{"compound": "ordered Sn0.1Si0.4Ge0.5", "space_group": "Cm", "system": "uniaxial ε_[001] = +2.4%, ε_⊥ = 0", "method": "r²SCAN", "computed band gap E_g [eV]": 0.51}
{"compound": "Ba2BiTaO6", "space_group": "R-3", "system": "+2% uniaxial strain along [0001], other dimensions held", "method": "PBEsol", "effective mass of electrons [m0]": 0.48}
{"compound": "ordered Mg0.25Cd0.25Zn0.5O", "space_group": "Amm2", "method": "GW (G₀W₀@PBE)", "computed lowest direct bandgap [eV]": 1.672}
{"compound": "NbS8VW", "space_group": "Cm", "system": "pressurized to 3 GPa", "method": "r²SCAN", "computed band gap E_g [eV]": 0.00}
{"compound": "InAlB2N4", "space_group": "P3m1", "method": "SevenNet-0 (machine-learned potential)", "remark": "without LO-TO splitting", "highest-frequency Γ mode without LO–TO splitting [cm-1]": 1203}
{"compound": "MgCdSiGeO6", "space_group": "R3", "method": "r²SCAN", "effective mass of electrons [m0]": 0.32}
{"compound": "AlGa2N3", "space_group": "P3m1", "system": "P3m1 site ordering, fraction of unlike pairs = 33%", "lab value": "AlGa2N3 (alloy, P63mc): band gap = 4.09 eV (film, photoluminescence peak)", "method": "HSEsol", "computed band gap E_g [eV]": 3.74}
{"compound": "Co2NiSi6", "space_group": "P-3m1", "system": "under +3.6% shear between [1-100] and [11-20]", "method": "PBEsol", "near-Fermi-level density of states (DOS, window half-width ≈ 0.2 eV) [states/eV per atom]": 0.238}
{"compound": "O4SiTi", "space_group": "P2", "method": "HSE06", "computed lowest direct bandgap [eV]": 5.297}
{"compound": "ordered TiS0.25Se0.25Te1.5", "space_group": "P3m1", "method": "rev-vdW-DF2", "computed band gap E_g [eV]": 0.00}
{"compound": "Ag3Fe", "space_group": "Pm-3m", "system": "lattice fixed to that of AlAg3", "method": "PBEsol", "computed band gap E_g [eV]": 0.00}
{"compound": "B2FePd3", "space_group": "Fmm2", "method": "LDA", "remark": "not the ground state", "near-Fermi-level density of states (DOS, window half-width ≈ 0.2 eV) [states/eV per atom]": 0.704, "spin polarization around the Fermi energy [%]": -43.69, "largest local spin magnetic moment μ_spin [Bohr magnetons]": 2.532}